Computed values

| Compound | Symmetry | Case | Functional | Average volume per atom [Å³/atom] | lab value |
|---|---|---|---|---|---|
| Sr3Ga2Cu2O5Se2 | I4/mmm | -0.5% uniaxial strain along [100] | BEEF-vdW | 15.7 | - |
| MgTa2O6 | P42/mnm | -1.5% biaxial strain in the (001) plane | DFT-HSE06 | 11.1 | unstrained MgTa2O6 (P42/mnm): volume = 11.38 Å³/atom (diffraction) |
| As3 Ga1 In4 Sb2 | Imm2 | +0.75% equibiaxial strain in (010) | DFT-PBEsol | 24.0 | - |
| Lu6 N2 O3 | C2/m | -0.75% equibiaxial strain in (100) | DFT-r2SCAN | 14.1 | - |
| Cu5 Ge1 | R32 | -0.75% axial strain in the [11-20] direction | PET-OMat-S (machine-learned potential) | 12.4 | - |
| Ag1 Ni2 Sn1 | Ama2 | P = 8 GPa | SevenNet-l3i5 (machine-learned potential) | 14.2 | - |
| Hg1 Mg2 Te5 Zn2 | R3m | - | DFT-PBEsol | 31.4 | - |
| ordered Mg0.25Zn0.75S | P-43m | - | r²SCAN+SOC | 20.3 | - |
| titanite-type CaSi2O5 | C2/c | - | SevenNet-l3i5 (machine-learned potential) | 10.4 | volume = 10.00 Å³/atom (diffraction) |
| Cd2 Hg2 S1 Te3 | Pmmm | - | DFT-r2SCAN | 26.5 | - |
| Pd6Ge2Si | P-62m | - | PET-OMat-S (machine-learned potential) | 15.0 | - |
| In1 Sb2 Zn2 | P-3m1 | - | DFT-r2SCAN | 25.0 | - |
| Mn13Fe3 | Amm2 | -2.4% biaxial strain in the (100) plane | SevenNet-0 (machine-learned potential) | 10.6 | - |
| Ga2 Ge1 Ir4 Sn1 Sr4 | I4mm | - | PET-OMAD-S (machine-learned potential) | 23.3 | - |
| face-centered cubic Rh | - | +2% equibiaxial strain in (110) | OFR2 | 13.9 | unstrained Rh (Fm-3m): volume = 13.75 Å³/atom (diffraction) |
| BaFeSbO6 | P312 | spins alternating (10-10) planes | DFT-r2SCAN | 14.6 | - |
| Mo4 Si3 W1 | I4/mcm | - | DFT-r2SCAN | 14.3 | - |
| Cu1 Sn1 Te3 Tl1 | P2_1/m | - | SOGGA | 28.1 | - |
| Bi1 P1 | P2_1/m | P = 0.5 GPa | DFT-r2SCAN | 27.2 | - |
| Hg1 S1 Se1 Zn1 | P3m1 | - | DFT-PBEsol | 23.9 | - |
| ScNiBi2 | P4/nmm | at 2 GPa | PET-OMat-S (machine-learned potential) | 21.9 | - |
| Co1 Hf2 Rh1 | P4/mmm | - | r²SCAN-L | 16.4 | - |
| C3 Mo1 Ta1 Ti2 | P-1 | +0.5% equibiaxial strain in (010) | DFT-PBEsol | 11.6 | - |
| C10 F8 | P2_1/c | - | PET-OMat-S+D3(BJ) (machine-learned potential) | 13.1 | volume = 11.76 Å³/atom (100 K, diffraction) |
| O1 Zr3 | P6_322 | +0.5% equibiaxial strain in (0001) | DFT-r2SCAN | 18.1 | unstrained O1 Zr3 (R-3c): volume = 17.83 Å³/atom (diffraction) |
| F6 H8 N2 Ti1 | P-3m1 | P = 2 GPa | DFT (LDA) | 7.1 | F6 H8 N2 Ti1 (P-3m1) at ambient pressure: volume = 8.39 Å³/atom (diffraction) |
| Ag2 Br2 Hg1 I2 | P1 | - | DFT-PBEsol | 33.3 | - |
| Cd2 Mg1 Pb3 Sc6 | C2/m | - | r²SCAN+SOC | 22.7 | - |
| CoNiCu3 | Cm | - | MACE-MPA-0 (machine-learned potential) | 11.6 | - |
| Al1 Hg1 Sb1 Se1 | R3m | - | PBEsol+U | 28.8 | - |
| Co1 Nb2 Ru5 Ta2 | Cm | Cm atomic arrangement with 80% mixed pairs | DFT-r2SCAN | 15.0 | - |
| C1 O2 | R-3c | P = 1 GPa | HSE06+D3 | 13.7 | C1 O2 (Pa-3) at ambient pressure: volume = 14.82 Å³/atom (150 K, diffraction) |